crystal; space group; case; theory; atomic volume [Å3/atom]; measured
HfV2Rh9; P-3m1; -0.8% equibiaxial strain in (0001); DFT-HSE06; 13.6; -
A-type lanthanum oxide; -; -; optB88-vdW; 16.5; La2O3 (Ia-3): volume 18.62 Å³/atom (diffraction)
ZnInGaTe2S2; P1; -; SOGGA; 25.9; -
PbCdSnSe3; P3m1; -; DFT-HSE06; 26.5; -
SiS2; Fdd2; -; DFT-r2SCAN; 25.7; SiS2 (I-42d): volume 21.34 Å³/atom (diffraction)
PtAg2In; I-4m2; -; r²SCAN+SOC; 17.4; -
Ti4CN3; Pmmm; -; DFT-r2SCAN; 9.6; -
YSc2InN4; Cmmm; +1% equibiaxial strain in (001); sX-LDA; 12.3; -
In3Al3P2Sb4; P3m1; pressurized to 6 GPa; DFT-PBEsol; 26.2; -
Zr2Co; I4/mcm; -; DFT-HSE06; 18.3; volume 18.62 Å³/atom (diffraction)
HfAuAl; F-43m; -; DFT-PBEsol; 20.1; -
Ta2CrIr; P4/mmm; at 8 GPa; DFT-r2SCAN; 14.9; -
Ni2In-type CaH2; P63/mmc; started as Cmcm; DFT-r2SCAN; 11.1; CaH2 (Pnma): volume 11.98 Å³/atom (diffraction)
ordered In0.6Al0.4P0.6As0.4; R3m; pressurized to 1.5 GPa; HISS; 23.7; -
HfNbZnIn; P4mm; -; HSE03; 18.7; -
As2SSe2; R-3m; -; rVV10; 23.1; -